{"formula": "hexagonal C2MoSi", "sg": "P63mc", "case": "(0001) biaxial strain, ε = +2%", "xc": "MACE-MPA-0 (machine-learned potential)", "energy relative to the unstrained structure [meV/atom]": 7.981, "average in-plane stress (tensile positive) [GPa]": 5.399}
{"formula": "cubic Mn2SnW", "sg": "Fm-3m", "xc": "LDA", "formation energy [eV/atom]": 0.14}
{"formula": "MgGeO2", "sg": "Amm2", "xc": "MACE-MPA-0 (machine-learned potential)", "remark": "without LO-TO splitting", "highest-frequency Γ mode without LO–TO splitting [1/cm]": 519}
{"formula": "ScLuAl2O6", "sg": "P-3m1", "xc": "PBE", "V/N [Å^3/atom]": 11.0}
{"formula": "alpha-LiGaO2", "sg": "R-3m", "case": "-1% uniaxial strain along [0001]", "xc": "PW91", "V/N [Å^3/atom]": 9.2, "measured": "unstrained LiGaO2 (Pna21): volume = 10.75 Å³/atom (diffraction)"}
{"formula": "rhombohedral As3Ga2In3P2", "sg": "R3m", "case": "(0001) biaxial strain, ε = -0.5%", "xc": "HSE06", "calculated energy gap [eV]": 0.69}
{"formula": "baddeleyite-type O2Ti", "case": "+1.6% biaxial strain in (001), no Poisson relaxation", "xc": "PBEsol", "remark": "doubtful", "effective mass of electrons [m0]": 1.93, "measured": "unstrained O2Ti (anatase, I41/amd): electron mass = 1 m_e (smallest effective mass, slightly oxygen-deficient)"}
{"formula": "β-Ge3N4", "sg": "P63/m", "xc": "PBEsol", "lowest zone-centre optic mode frequency (negative when imaginary) [1/cm]": 105.4}